According to PBE, Ag2ZnSiSe4 (space group I-4, tetragonal) (remark: doubtful) has a direction-averaged hole mass m_h (harmonic mean) of 0.284 m0.
According to PBEsol, the point defect Ge_Si in pentatitanium trisilicide (Ti5Si3) (space group P63/mcm, hexagonal) (doped with 8.33% germanium) has a density of states within about 0.4 eV of the Fermi energy of 0.694 states/eV per atom.
According to PBE+D3(BJ), the tungsten molybdenum selenide WMoSe4 (space group Pmma, orthorhombic) (remark: doubtful) has a conduction-band effective mass of 0.65 m0.
At the PBEsol level, the (010) facet of scandium gallium nitride ScGaN2 (space group Pmc21, orthorhombic) (thickness t = 17.8 Å) shows an EA of 2.13 eV.
At the AM05 level, the point defect Va_Al⁰ in α-aluminum (36-atom supercell) shows a density of states within about 0.4 eV of the Fermi energy of 0.413 states/eV per atom.
At the PBE level, the (010) facet of scandium aluminum indium nitride Sc4AlInN6 (space group Cmmm, orthorhombic) (thickness t = 20.2 Å) shows an average nearest-neighbor distance ⟨d_NN⟩ of 2.156 Å, a film thickness t from the outermost nuclear positions of 18.22 Å and a shortest interatomic distance of 2.002 Å.
At the PBEsol level, the point defect O_i⁰ in rhodium iridium oxide RhIrO4 (space group Cmmm, orthorhombic) (24-atom supercell) shows a density of states within about 0.4 eV of the Fermi energy of 0.461 states/eV per atom.
According to PBE, the (10-10) facet of wurtzite zinc oxide (space group P63mc, hexagonal) (thickness t = 5.7 Å) has an E_vac − E_VBM of 5.85 eV. Measurements on the (10-10) surface of ZnO (P63mc) find an ionisation energy of 8 eV ((10-10) face).
According to PBEsol, Mg6SiSnGe (space group Imm2) has a transverse sound velocity v_t of the polycrystalline aggregate of 3.619 km s⁻¹ and a Debye characteristic temperature from elastic data of 420.2 K.
According to PBE0@PBE, a freestanding sheet of SnSSe (space group C2/m, monoclinic) (layer number N = 1) has an E_vac − E_VBM of 7.01 eV.
According to SevenNet-0 (machine-learned potential), intermetallic RuPtRh2Ni2 (space group C2/m, monoclinic) has a Hill shear modulus of 64.17 GPa, a Young's modulus E in the Hill approximation of 177.7 GPa, a maximum phonon frequency at Γ (simulation cell) of 236.4 cm-1, a mixing enthalpy with respect to C2/m RuRh3Ni2 and C2/m RuPt3Ni2 of -15.08 meV atom⁻¹, a VRH Poisson's ratio of 0.385 and a longitudinal sound velocity v_l (polycrystalline) of 5.162 km s⁻¹.
At the LDA level, the (11-20) facet of titanium tantalum silicide TiTaSi2 (space group R-3m, rhombohedral) (thickness t = 7.2 Å) (remark: doubtful: it includes the strain energy of another functional's geometry) shows a surface formation energy of 2.17 J/m^2.
At the PBEsol level, Hf2ZrC3 (space group P2/m) shows an atomic volume of 12.4 Å3/atom.
At the LDA level, the (0001) facet of intermetallic Ni3Sn (space group P63/mmc, hexagonal) (thickness t = 8.4 Å) shows a WF of 5.06 eV.
According to PBEsol, the (11-20) facet of rhombohedral perovskite BiAlO3 (thickness t = 8.0 Å) has an average nearest-neighbor distance ⟨d_NN⟩ of 1.925 Å, a film thickness t from the outermost nuclear positions of 7.370 Å and a shortest interatomic distance of 1.779 Å.
According to PBEsol, the (001) facet of scheelite strontium tungstate (space group I41/a, tetragonal) (thickness t = 11.8 Å) has a surface formation energy of 0.47 J/m^2.